Computed values

DFT (PBEsol) run on cubic Mo2 Ta1 Ti1 (Fm-3m), Hf_Ti center, 1-in-8 replacement finished: lattice constant a = 6.349 Å, mean distance from the doped site to its 8 nearest neighbours = 2.783 Å, change in volume per atom = 0.912 %
DFT (PBEsol) run on trigonal C1 Hf1 N2 Nb2 (P-3m1) finished: lattice constant a = 3.142 Å, lattice constant c = 7.698 Å
PBE+D3(BJ) run on trigonal ordered GaSe0.75S0.25 (P3m1), +2% biaxial strain in the (0001) plane finished: lattice constant a = 3.813 Å, lattice constant c = 15.55 Å
DFT (PBE) run on orthorhombic ordered Zr0.25Ti0.75O2 (C222) finished: lattice constant a = 5.447 Å, lattice constant b = 10.01 Å, lattice constant c = 5.455 Å
DFT (PBEsol) run on rhombohedral In2 S3 (R-3c) finished: lattice constant a = 6.566 Å, lattice constant c = 17.60 Å; vs experiment: a = 6.561, c = 17.57 Å (diffraction)
DFT (PBEsol) run on monoclinic C1 Ge3 Si3 Sn1 (Pm) finished: lattice constant a = 6.588 Å, lattice constant b = 3.752 Å, lattice constant c = 6.718 Å, β of the conventional cell = 109.0 °
DFT-LDA run on rhombohedral Al4 C5 Hf1 Zr1 (R3m) finished: lattice constant a = 3.302 Å, lattice constant c = 40.50 Å
DFT (PBE) run on KSbO3 (R-3), Mo substituting for Sb, 1 in 8 finished: lattice constant a = 5.493 Å, lattice constant c = 18.46 Å, mean distance from the doped site to its 6 nearest neighbours = 1.982 Å, change in volume per atom = -0.196 %